Simulation summary

AM05 predicts that Al2CuCo (P4/mmm, No. 123) (uniaxial strain ∥ [100]: -1.5%) has a magnetic moment of 0.00 μB per atom. PBE gives PdRuMn6N2 (P4/mmm, No. 123) (+1.5% biaxial strain parallel to (001), zero out-of-plane strain) (remark: doubtful) a magnetic moment of 1.26 μB per atom. LAK predicts that NiCoFe2 (Pmmm, No. 47) (uniaxial strain ∥ [010]: +0.5%) has a magnetic moment of 2.00 μB per atom. PBEsol predicts that IrCo5 (C2/m) has a magnetic moment of 1.33 μB per atom. PBEsol gives FePtPd2 (Fm-3m) (at 6 GPa) a magnetic moment of 0.95 μB per atom. LDA gives VTi3O6 (R3, No. 146) a magnetic moment of 0.11 μB per atom. PBEsol gives V2ZnMgF10 (C2, No. 5) a magnetic moment of 0.29 μB per atom. PBE predicts that Pt3Pd3CoMn (Pmm2, No. 25) has a magnetic moment of 0.97 μB per atom. r²SCAN gives BaZn2V2O8 (P-3m1) a magnetic moment of 0.00 μB per atom. PBE gives a sheet of NiO (+1.6% uniaxial strain in its plane, at right angles to a shortest lattice vector, other dimensions held) a magnetic moment of 0.60 μB per atom. PBEsol gives RuZrSr2O6 (I4/m, No. 87) (uniaxial strain ∥ [100]: +1.5%) a magnetic moment of 0.20 μB per atom. PBE+U gives ZnNi3Gd3 (Cmcm, No. 63) a magnetic moment of 3.14 μB per atom. PBEsol predicts that Co (Fm-3m) has a magnetic moment of 1.58 μB per atom. When it is measured, the saturation moment per atom is 1.7 μB (fcc, bulk phase value). optB86b-vdW gives Mn3S2Te (P3m1, No. 156) (in the unit cell of Cd3S2Te) a magnetic moment of 2.49 μB per atom. r²SCAN predicts that Rb3PtMnO4 (Cmcm) has a magnetic moment of 0.00 μB per atom. LDA predicts that SnCoAg2O4 (C2/m, No. 12) (AFM, alternating (010) planes) has a magnetic moment of 0.00 μB per atom. revTPSS gives Fe2BiTiO6 (R3, No. 146) a magnetic moment of 0.00 μB per atom. LDA predicts that AgCo (P-6m2, No. 187) (uniaxial strain ∥ [11-20]: -3.6%, transverse dimensions constant) has a magnetic moment of 0.79 μB per atom. PBEsol gives VHI (P6_3/mmc, No. 194) (under 2 GPa pressure) a magnetic moment of 1.00 μB per atom. r²SCAN gives NiCo2 (Cm, No. 8) (uniaxial strain ∥ [001]: +1%) a magnetic moment of 1.45 μB per atom. PBEsol gives HgAu3MnBe3 (R3, No. 146) (+3% biaxial strain parallel to (0001), zero out-of-plane strain) a magnetic moment of 0.00 μB per atom. LDA gives Mn2La2O3Se2 (I4/mmm, No. 139) (uniaxial strain ∥ [100]: -1%) a magnetic moment of 0.00 μB per atom. r²SCAN predicts that cubic potassium hexachlororhenate(IV) (remark: not the ground state) has a magnetic moment of 0.33 μB per atom. PBEsol gives Mn3SnC (Pm-3m) a magnetic moment of 0.60 μB per atom. As measured, Mn3SnC (Pm-3m) has a saturation moment per atom of 0.234 μB (cubic antiperovskite, powder, 5 K, SQUID magnetization). BLYP gives Ni2H (R-3m, No. 166) a magnetic moment of 0.12 μB per atom. r²SCAN gives Pb2TiMnO6 (P4/mmm) a magnetic moment of 0.30 μB per atom. RPBE+U predicts that orthorhombic lutetium chromite (remark: not the ground state) has a magnetic moment of 0.60 μB per atom. PBE predicts that Ru5Mn9La2 (I-42m, No. 121) has a magnetic moment of 0.22 μB per atom. PBEsol gives bilayer strontium ruthenate (Sr3Ru2O7) (I4/mmm, No. 139) a magnetic moment of 0.29 μB per atom. PBE predicts that CrK3F7 (P4/mbm, No. 127) has a magnetic moment of 0.18 μB per atom. PBE predicts that MnBaPAs (I4/mmm, No. 139) (+1.6% (110) biaxial strain) has a magnetic moment of 0.00 μB per atom. PBE predicts that Co11Ru (Pmm2, No. 25) (-2% (001) biaxial strain) has a magnetic moment of 1.42 μB per atom.